Simulation summary

BeSiN2 in P-4m2 | r2SCAN | Debye mean of the sound speeds 8.39 km/s | highest sound speed in any direction 13.58 km/s | lowest sound speed in any direction 6.18 km/s | acoustic impedance of a polycrystal 40.6 MRayl | least lattice thermal conductivity at 300 K by Cahill's model 1.84 W/(m K)
Cu3In in P63/mmc | r2SCAN+rVV10 | density 9.30 g/cm³ | energy above competing phases 19 meV/atom | cohesive energy 3.78 eV/atom | states at Fermi level 0.32 per eV per atom
CsGeH3 in P21/m, (100) surface | r2SCAN+rVV10 | surface energy 0.21 J/m²
BaAg9 in C2/m | PBEsol | energy of formation -0.01 eV per atom
La3Th2As5 in #139 | r2SCAN+rVV10 | energy of formation -1.76 eV per atom
Fe2NiSi in #216, double counting: fixed, bands: r2scan, kelvin: 600 | r2SCAN+DMFT at 600 K with a fixed double counting | resistivity's change with a tenth of the assumed scattering rate 1 % | paramagnet's power factor at 600 K by DMFT 3.6 μW/(cm K²) | paramagnet's electronic thermal conductivity at 600 K by DMFT 9.5 W/(m K)
Hf2TiTaAl3 in P6mm | r2SCAN | mean linear thermal expansion at 300 K in the full quasi-harmonic approximation by r2SCAN 7.7 10⁻⁶/K | share of the positive part of the expansion at 300 K that modes with a negative Grüneisen parameter cancel, by r2SCAN 0.00 %
Be2SiO4 in R-3 | r2SCAN | volume 8.8 Å³ per atom [measured: volume = 8.82 Å³/atom (diffraction)]
(SF3)(BF4) in #197 | r2SCAN+rVV10, harmonic | lowest optical phonon at Γ (negative if imaginary) by r2SCAN 39 cm⁻¹ | highest phonon at Γ without the LO shift by r2SCAN 1187 cm⁻¹ | lowest phonon among the waves that double the cell (negative if imaginary) by r2SCAN -2 cm⁻¹ | top of the phonon spectrum by r2SCAN 1211 cm⁻¹
Mg2OsH6 in #225, element: Mg, at: X | r2SCAN, harmonic | lowest optical phonon at Γ (negative if imaginary) by r2SCAN -117 cm⁻¹ | highest phonon at Γ without the LO shift by r2SCAN 2151 cm⁻¹ | lowest phonon among the waves that double the cell (negative if imaginary) by r2SCAN -95 cm⁻¹ | most imaginary phonon (negative, or 0 if there is none) by r2SCAN -117 cm⁻¹ | top of the phonon spectrum by r2SCAN 2152 cm⁻¹ | lowest phonon at X (negative if imaginary) by r2SCAN -95 cm⁻¹
BaLaThCu3Sb4 in #9, temperature: 300, bands: hse06, carriers: holes, doping: 19 | strained cells' levels (r2SCAN, without spin-orbit coupling) | holes' deformation potential 1.2 eV
RbWSbO6 in Ima2, temperature: 300 | Boltzmann equation in r2SCAN | mean lattice thermal conductivity in r2SCAN at 300 K 2.06 W/(m K) | lattice thermal conductivity in its worst direction at 300 K by the Boltzmann equation in r2SCAN 1.86 W/(m K) | ratio of the best direction's lattice thermal conductivity to the worst's at 300 K by the Boltzmann equation in r2SCAN 1.30 | mean width of the phonons, as a share of their frequency, in r2SCAN at 300 K 2.8 % | share of the lattice thermal conductivity that is tunnelling between modes at 300 K by the Boltzmann equation in r2SCAN 19.00 %
SiNOF5 in #1, (010) slab | r2SCAN+rVV10 (remark: may be polar) | surface energy 0.32 J/m²
spinel ZnGa2O4 in Fd-3m, (100) surface | r2SCAN (remark: may be polar) | surface energy 1.89 J/m²
RbAlTe2 in #140, (110) slab | r2SCAN+rVV10 | ionization potential 3.24 eV
BiNi2ScO6 in #146 | r2SCAN+U | energy of formation -1.84 eV per atom